An ultrathin sheet of SSeW (two layers, parallel, S over a hollow) was studied in rSCAN (remark: doubtful), where its EA equals 3.38 eV.
tetragonal Cd₂SSe [P4̄m2] was studied in r²SCAN (remark: doubtful: it includes the strain energy of another functional's geometry), where its formation enthalpy equals -0.76 eV atom⁻¹.
Within SevenNet-0 (machine-learned potential), ZnFeCo2 [P4/mmm] is found to have an elastic stiffness coefficient c44 of 93.04 GPa and a highest Gamma-point phonon wavenumber of the calculated cell of 237.1 cm⁻¹.
InAlPAs [Pm] was studied in MS2, where its average electron effective mass equals 0.11 mₑ.
Within GGA-PBE, Y2MnNiCo2 [Pmma] (1 + 1 superlattice) is found to have a DOS near EF (about ±0.4 eV) of 1.056 states/eV per atom, a DOS spin polarization near EF of -15.48 % and a largest local magnetic moment (spin contribution) of 2.366 μB.
Within GGA-PBEsol, monoclinic GaLiSSe [P2/c] (2 + 2 superlattice) is found to have a hole effective mass (harmonic mean over directions) of 0.542 mₑ.
LaZn2 [P6/mmm] was studied in GGA-PBEsol, where its mean atomic volume equals 21.4 Å3/atom. When LaZn2 (Imma) is measured, the volume is 23.00 Å³/atom (diffraction).
Within r²SCAN, tetragonal Co₂HfSi [P4/mmm] is found to have a DOS near EF (about ±0.4 eV) of 0.592 states/eV per atom.
Within r²SCAN, AlInGa2Sb4 [P2221] (2 + 2 superlattice) is found to have a D_calc of 6.504 g/cc, a mean nearest-neighbour (NN) spacing of 2.842 Å, a cell length a of 7.820 Å, a b of 15.65 Å, a cell length c of 3.205 Å and a mean nearest-neighbour (NN) distance of indium for a coordination number of 6 of 3.074 Å.
tetragonal CdHgO₂ [P4/mmm] (1 + 1 superlattice) was studied in GGA-PBE (remark: doubtful: the average over energy may be far from the value at the Fermi level itself, and can even change the other way), where its DOS near EF (about ±0.4 eV) equals 0.127 states/eV per atom.
Within PET-OMat-S (machine-learned potential), awaruite (FeNi₃) is found to have a mean atomic volume of 11.0 Å3/atom. As measured, FeNi3 (Pm-3m) has a volume of 11.14 Å³/atom (diffraction).
Within GGA-PBE, hexagonal Ni₂SSe [P6̄m2] (3 + 3 superlattice) is found to have a mean atomic volume of 14.5 Å3/atom.
An ultrathin sheet of niobium disulfide (two layers, parallel, S over Nb) was studied in LDA, where its vacuum work function equals 6.36 eV.
Within rev-vdW-DF2, an ultrathin sheet of MoSSe (two layers, parallel, S over a hollow) is found to have a computed Eg^dir of 0.940 eV.
Li2AgSb [F-43m] was studied in GGA-PBEsol, where its formation enthalpy equals -0.47 eV atom⁻¹.
Within PBEsol+D3(BJ), a sheet of CaCl2 (two layers, parallel, Cl over a deeper Cl) is found to have an interlayer binding energy of the bilayer of 0.250 J/m².
Within GGA-PBE, monoclinic calcium bromide chloride [P2/m] (1 + 1 superlattice) is found to have a computed bandgap energy of 4.80 eV.
An ultrathin sheet of GaInS₂ (two layers, turned 180°, S over In) was studied in r2SCAN+D3(BJ) (remark: doubtful), where its EA equals 4.75 eV.
trigonal C₂NbTa₂V [P3m1] (2 + 2 superlattice) was studied in GGA-PBE, where its D_calc equals 11.01 g/cc, its mean nearest-neighbour (NN) spacing equals 2.150 Å, its cell length a equals 3.083 Å, its cell length c equals 19.42 Å, its mean nearest-neighbour (NN) distance of niobium for a coordination number of 3 equals 2.184 Å and its mean nearest-neighbour (NN) distance of vanadium for a coordination number of 3 equals 2.084 Å.
Within GGA-PBE, orthorhombic CdHfZn [Imma] (1 + 1 superlattice) is found to have a computed bandgap energy of 0.00 eV.
Within PBE+D3, an ultrathin sheet of tin ditelluride (two layers, turned 180°, Te over Sn) (remark: doubtful) is found to have a DOS near EF (about ±0.2 eV) of 0.438 states/eV per atom.
monoclinic AsLiSe₂ [Cm] was studied in PET-OMAD-S (machine-learned potential), where its formation enthalpy equals -0.55 eV atom⁻¹.
Within GGA-PBE, Ga2ScAlAs4 [Pm] (1 + 1 superlattice) is found to have a D_calc of 4.209 g/cc, a mean nearest-neighbour (NN) spacing of 2.512 Å, a cell length a of 7.208 Å, a b of 4.114 Å, a cell length c of 7.223 Å and a cell angle beta (conventional cell) of 109.7 °.
Within MACE-MPA-0+D3(BJ) (machine-learned potential), zinc-blende GaP [F-43m] is found to have a mean atomic volume of 20.2 Å3/atom. As measured, GaP (F-43m) has a volume of 20.24 Å³/atom (diffraction).
PtNiSi [F-43m] was studied in MACE-MPA-0 (machine-learned potential), where its Poisson's ratio (Voigt–Reuss–Hill average) equals 0.366, its polycrystalline longitudinal sound velocity equals 4.671 km s⁻¹, its shear sound speed (polycrystalline) equals 2.144 km s⁻¹ and its Debye temperature from elastic constants equals 297.6 K.
Within rev-vdW-DF2, an ultrathin sheet of BiSbSnTe₄ (two layers, parallel, Te over Bi) (remark: doubtful) is found to have an interlayer binding energy of the bilayer of 0.298 J/m².
Within vdW-DF2, an ultrathin sheet of GaInSSe is found to have a computed Eg^dir of 1.936 eV.
Within LDA, an ultrathin sheet of molybdenum ditelluride (two layers, turned 180°, Te over Mo) is found to have a computed bandgap energy of 0.95 eV.
Within MACE-MPA-0 (machine-learned potential), AlCTi₂ MAX phase is found to have a mean atomic volume of 13.8 Å3/atom.
Within rev-vdW-DF2, an ultrathin sheet of tungsten ditelluride (two layers, parallel, Te over W) (remark: doubtful) is found to have an ionization potential of 4.95 eV.
tetragonal WSi2 [I4/mmm] was studied in LAK, where its DOS near EF (about ±0.4 eV) equals 0.088 states/eV per atom.
Within PBE+D3(BJ), an ultrathin sheet of tin diselenide (two layers, turned 180°, Se over Se) is found to have an EA of 5.30 eV.